Computed values

ordered Cd0.75Zn0.25Se0.5Te0.5 (Amm2, No. 38); DFT (r2SCAN); calculated E_g 0.91 eV
Sn2Si3C3 (Pm, No. 6), under biaxial strain of +1% in the (100) plane; hybrid DFT (HSE06); calculated E_g 0.00 eV
Ru4PtAl5 (P4/mmm, No. 123); hybrid DFT (HSE06); calculated E_g 0.00 eV
RhPt2Cu (Pmmm), on the lattice of CoPt2Cu; rev-vdW-DF2+SOC; calculated E_g 0.00 eV
alpha-Zn2V2O7, under biaxial strain of +2% in the (001) plane; LDA+U; calculated E_g 2.88 eV
NiAs-type MgSe (P63/mmc); r2SCAN+D4; calculated E_g 3.15 eV [experimental value: MgSe (zincblende, F-43m): band gap = 4.0 eV]
Hg2BC2 (I4/mmm, No. 139); HSE12; calculated E_g 0.00 eV
ZrSi3CGe3 (Amm2, No. 38); hybrid DFT (HSE06); calculated E_g 0.00 eV
Pb3CdSSe3 (Imm2, No. 44), under biaxial strain of +1% in the (001) plane; HSE12; calculated E_g 1.59 eV
Au3VTe4 (P-43m), on the lattice of Ag3VTe4; DFT (LDA); calculated E_g 0.47 eV
Sr2SbSnP (P21/m, No. 11); hybrid DFT (HSE06); calculated E_g 0.83 eV
SnSi5 (P3m1, No. 156), under biaxial strain of -1.5% in the (0001) plane; optB88-vdW; calculated E_g 0.00 eV
Sr2AlAu (Amm2, No. 38); hybrid DFT (HSE06); calculated E_g 0.00 eV
RaSrSTe (R3m, No. 160), +3% strain along [0001], no Poisson relaxation; WC; calculated E_g 1.65 eV
Zr2CN (P3m1, No. 156); HISS; calculated E_g 0.00 eV
ordered In0.5Ga0.5S0.75Se0.25 (P3m1, No. 156), under 4.5 GPa pressure; PBEsol+D3(BJ); calculated E_g 0.77 eV
ordered AuAlSe0.5S1.5 (P1, No. 1); rev-vdW-DF2; calculated E_g 0.64 eV
Ti2CN4 (P-3m1, No. 164), constrained to the Hf2CN4 lattice; GLLB-SC; calculated E_g 1.76 eV
ZrNb2CN2 (Imm2); hybrid DFT (HSE06); calculated E_g 0.00 eV
Al2NP (Cm, No. 8), -3% uniaxial strain parallel to [100]; hybrid DFT (HSE06); calculated E_g 0.95 eV
ZrNbW2N4 (Pmm2, No. 25); DFT (PBEsol); calculated E_g 0.00 eV
GeBi2Te4 (R-3m, No. 166); DD-r2SCANH; calculated E_g 0.91 eV [experimental value: band gap = 0.2 eV]
TiGeO4 (Cmmm, No. 65), -0.75% uniaxial strain parallel to [001]; DFT (r2SCAN); calculated E_g 1.71 eV
ordered AlAs0.2Sb0.8 (R3m, No. 160), strained +0.75% in shear between [0001] and [11-20]; hybrid DFT (HSE06); calculated E_g 1.11 eV